Simulation summary

* hexagonal gadolinium sesquioxide (P-3m1, #164), (10-10) plane strained biaxially by +1%: SOGGA11 mean atomic volume 14.5 A^3/atom; vs observed: unstrained Gd2O3 (Ia-3): volume = 15.70 Å³/atom (diffraction)
* Bi1 In2 Ir1 O8 (Cmmm, #65): SevenNet-l3i5 (machine-learned potential) mean atomic volume 13.2 A^3/atom
* Hf1 S8 Sn2 V1 (P3m1, #156), (0001)-layered antiferromagnetic order: rVV10 mean atomic volume 22.1 A^3/atom
* Ni3Co2 (C2/c): MACE-MPA-0 (machine-learned potential) mean atomic volume 10.9 A^3/atom
* Co3 Fe1 Si2 (C2/m, #12), C2/m ordering, 47% unlike pairs: PET-OMat-S (machine-learned potential) (remark: doubtful) mean atomic volume 11.0 A^3/atom
* Ni2 Sc1 (Fd-3m, #227): LDA mean atomic volume 12.7 A^3/atom; vs observed: volume = 13.84 Å³/atom (diffraction)
* HfZr3O8 (R-3m): r2SCAN mean atomic volume 10.9 A^3/atom
* Cu3 O5 Sr2 (Cmmm, #65), (010) plane strained biaxially by -1%: PBEsol mean atomic volume 12.8 A^3/atom
* CaZn (Pnma): optPBE-vdW mean atomic volume 26.5 A^3/atom
* EuRh2 (Fd-3m), -1.2% biaxial strain in the (001) plane: r2SCAN mean atomic volume 18.0 A^3/atom; vs observed: unstrained EuRh2 (Fd-3m): volume = 17.73 Å³/atom (diffraction)
* As2 O9 S2 (P21/c, #14), under 2 GPa: MACE-MPA-0+D3(BJ) (machine-learned potential) mean atomic volume 13.4 A^3/atom; vs observed: As2 O9 S2 (P21/c) at ambient pressure: volume = 14.13 Å³/atom (diffraction)
* Al1 As2 Ga4 Sb3 (Imm2, #44), (100) plane strained biaxially by -2%: HSE06 mean atomic volume 25.6 A^3/atom
* Pd1 Se2 Zr6 (P-62m, #189), under 10 GPa: r2SCAN mean atomic volume 18.8 A^3/atom
* chalcopyrite CuInS2 (I-42d): PBEsol mean atomic volume 20.8 A^3/atom; vs observed: volume = 21.04 Å³/atom (diffraction)
* L12 VRh3, (001) plane strained biaxially by +1.6%: r2SCAN+rVV10 mean atomic volume 13.6 A^3/atom; vs observed: unstrained VRh3 (Pm-3m): volume = 13.66 Å³/atom (diffraction)
* Cu3 Fe1 Hf4 (Pmmm, #47): PBEsol mean atomic volume 15.9 A^3/atom
* Ta2Si (I4/mcm), -0.8% uniaxial strain along [100]: HISS mean atomic volume 15.8 A^3/atom
* Au1 Ge3 Pd5 (P63/mcm, #193), under 2.5 GPa: HSE06 mean atomic volume 15.1 A^3/atom
* orthorhombic tritantalum pentanitride, -1.5% [001] uniaxial strain: PET-OMat-S (machine-learned potential) mean atomic volume 12.9 A^3/atom; vs observed: unstrained Ta3N5 (Cmcm): volume = 12.82 Å³/atom (diffraction)
* Ca2La2CuAgO8 (Amm2): PBEsol mean atomic volume 13.1 A^3/atom
* CdSnSTe (P4/mmm), at 2 GPa: PBEsol mean atomic volume 24.8 A^3/atom
* Cu1 Hf1 Pd2 (Pmmn, #59): PBEsol mean atomic volume 15.0 A^3/atom
* Be2 S7 Zn5 (R3m, #160), (0001) plane strained biaxially by +1%: r2SCAN mean atomic volume 18.4 A^3/atom
* Ge7 Si4 Sn3 (R3m, #160), R3m ordering, 43% unlike pairs: PET-OMat-S (machine-learned potential) mean atomic volume 25.2 A^3/atom
* C4H9PO4Se (Pc), at 4 GPa: r2SCAN+rVV10 mean atomic volume 8.8 A^3/atom
* MnSn2TaO8 (Imm2): PBEsol (remark: doubtful: the cell isn't fully relaxed) mean atomic volume 11.6 A^3/atom
* Mg2Hf2SbAs (Cmcm): HSE06 mean atomic volume 21.6 A^3/atom
* N3 Nb2 V1 (Cm, #8), +1.2% [100] uniaxial strain: MACE-MPA-0 (machine-learned potential) mean atomic volume 10.2 A^3/atom
* Al1 Bi1 Ca2 O6 (I4/m, #87): SevenNet-0 (machine-learned potential) mean atomic volume 12.2 A^3/atom
* Co2 Mn1 Pt3 (Pmm2, #25): r2SCAN mean atomic volume 14.0 A^3/atom
* Cu2 Hg1 Se1 Si1 Te3 (Cm, #8): r2SCAN mean atomic volume 26.6 A^3/atom
* BaSrZn6In (P3m1): PBEsol mean atomic volume 21.2 A^3/atom